rhombohedral Zr$_{4}$WC$_{5}$ [R$\bar{3}$m], $\mathrm{Ta_{Zr}}$ center (site 1 of 2), substitution level 1/16 by r²SCAN -> D(E) averaged from about 0.4 eV below to about 0.4 eV above E$_{F}$ 0.197 states/eV per atom
2H-WS2 [P63/mmc], sheet, 4 layers by DFT-LDA -> conduction band minimum below the vacuum level 4.3 eV; vs lab value: WS2 (R3m): electron affinity = 3.62 eV (film, 1 layer, inverse photoemission with UPS)
InAu2BiSb2 [R3m], neutral Au vacancy (8-fold site), 24-atom cell, from the pure elements by SevenNet-l3i5 (machine-learned potential) (remark: doubtful: it relaxed to a cell whose proportions differ from the given one's by over 8%) -> ΔE$_{f}$ 0.4 eV
AuCu2Sn3 [C2/m], (110) surface, 12.4 Å film by GGA-PBEsol -> D(E) averaged from about 0.2 eV below to about 0.2 eV above E$_{F}$ 0.427 states/eV per atom
trigonal Si$_{3}$C [P3m1], $\mathrm{B_{C}}$ center, substitution level 1/9 by r²SCAN (remark: doubtful: it includes the strain energy of another functional's geometry) -> substitution energy E$_{sub}$ -1.3 eV
Ti3CN2 [P-3m1], neutral C vacancy, 24-atom cell, from the pure elements by GGA-PBE -> ΔE$_{f}$ 1.0 eV
SnSiO4 [P-421m], (100) surface, 9.1 Å film by GGA-PBE -> conduction band minimum below the vacuum level 5.5 eV
trigonal barium disilicide, neutral $\mathrm{Si_{i}}$ center, 54-atom supercell, Si-rich conditions by r²SCAN -> ΔE$_{f}$ 2.9 eV
orthorhombic WTiSi$_{2}$(100) surface [Imm2], film thickness 9.3 Å by GGA-PBEsol -> work function φ 4.0 eV
MgScAg2 [P4/mmm] by GGA-PBEsol (remark: doubtful: it includes the strain energy of another functional's geometry) -> energy relative to the composition-weighted average of ScAg and MgAg in their Pm$\bar{3}$m forms 45.49 meV/atom
Sc2GaN3 [I4/mmm], (001) surface, 13.2 Å film by DFT-LDA -> conduction band minimum below the vacuum level 3.7 eV
Ti2CoAl3 [P4mm], (110) surface, 8.2 Å film by r²SCAN (remark: doubtful: it includes the strain energy of another functional's geometry) -> surface energy per unit area 1.7 J m-2